Compound; Symmetry; System; Functional; Remark; Result; lab value
ScHf2Zn9; C2/m; point defect Ga_Zn (site 2 of 3), 1/27 substitution; GGA-PBEsol; -; energy of substitution -0.14 eV; -
Mg6RhPt; C2/m; -; r2SCAN meta-GGA; -; D(E) averaged from about 0.4 eV below to about 0.4 eV above EF 0.326 states/eV per atom; -
Ca3Al2Si2; Immm; -; r2SCAN meta-GGA; -; "unit-cell parameter a 4.083 Å; lattice parameter b 4.548 Å; unit-cell edge length c 18.45 Å; crystal density 2.232 g/cm3; average nearest-neighbor distance 2.780 Å; shortest nearest-neighbor distance 2.469 Å"; a = 4, b = 4.576, c = 18.24 Å (diffraction, on the paper's own axes)
RaS2; C2/c; point defect As_S, 1/16 substitution; GAM; -; "cell spin magnetic moment 0.999 μ_B; largest local spin magnetic moment μ_spin 0.292 μ_B"; -
Mg4IrPtAl2; P-6m2; point defect Pd_Pt, 1/4 substitution; OFR2; doubtful: it includes the strain energy of another functional's geometry; energy of substitution 0.90 eV; -
(0001) TaIr3 surface; R-3m; film thickness 17.8 Å; GGA-PBEsol; -; D(E) averaged from about 0.2 eV below to about 0.2 eV above EF 0.562 states/eV per atom; -
Ti2TaRu4Al; R3m; point defect Ti_Al^{0}, pure-element reservoirs, 32-atom supercell; GAM; doubtful: it includes the strain energy of another functional's geometry; defect formation energy 0.63 eV; -
K3Ta2NbO9; Cmmm; point defect V_O^{0} (site 2 of 4), supercell size: 30 atoms; HLE16; -; "calculated widest band gap in the vicinity of the Fermi level 1.624 eV; calculated E_LUMO − E_HOMO 0.000 eV"; -